Experimentally, AuI (P42/ncm) has a volume of 32.48 Å³/atom (diffraction). At the MACE-MPA-0+D3(BJ) (machine-learned potential) level, gold(I) iodide (AuI) [P42/ncm, No. 138] shows a volume of 31.6 Å³ per atom.
Measurements on ZnSe (F-43m) find a volume of 22.76 Å³/atom (diffraction). According to PET-MAD-S 1.6 (machine-learned potential), zinc selenide (ZnSe) has a volume of 22.7 Å³ per atom.